{"compound": "Ga2Pd5Sr", "space_group": "Immm, no. 71", "method": "SevenNet-0 (machine-learned potential)", "mean atomic volume [Å^3/atom]": 18.4}
{"compound": "MoCr2WZr2", "space_group": "C2/m, no. 12", "method": "DFT (r2SCAN)", "mean atomic volume [Å^3/atom]": 16.7}
{"compound": "hexagonal Al4SiC4", "system": "under biaxial strain of -3% in the (0001) plane", "method": "DFT (PBEsol)", "mean atomic volume [Å^3/atom]": 10.7, "experiment": "unstrained Al4SiC4 (P63mc): volume = 11.20 Å³/atom (298 K, diffraction)"}
{"compound": "Sn3MoS6Se2", "space_group": "C2/m, no. 12", "method": "DFT (r2SCAN)", "mean atomic volume [Å^3/atom]": 24.1}